According to DFT-r2SCAN, spinel Ge3N4 has a bulk modulus B of 247 GPa. In experiments on Ge3N4 (Fd-3m), the bulk modulus is 322 GPa (laser ultrasonics).
According to DFT-r2SCAN, monoclinic Co2PdPt8 (C2/m) has a bulk modulus B of 218 GPa.
At the DFT-r2SCAN level, hexagonal VCoGa (P63/mmc) shows a bulk modulus B of 145 GPa.
According to DFT-r2SCAN, monoclinic YCuTeS (P21/c) has a bulk modulus B of 61.5 GPa.
At the DFT-r2SCAN level, orthorhombic YCuSnS3 (Cmcm) shows a bulk modulus B of 59.3 GPa.
According to DFT-r2SCAN, hexagonal ScCo6Ge6 (P-62m) has a bulk modulus B of 163 GPa.
At the DFT-r2SCAN level, orthorhombic Th2O(PO4)2 (Cmce) shows a bulk modulus B of 131 GPa.
At the DFT-r2SCAN level, monoclinic La4RuAu (C2/c) shows a bulk modulus B of 39.1 GPa.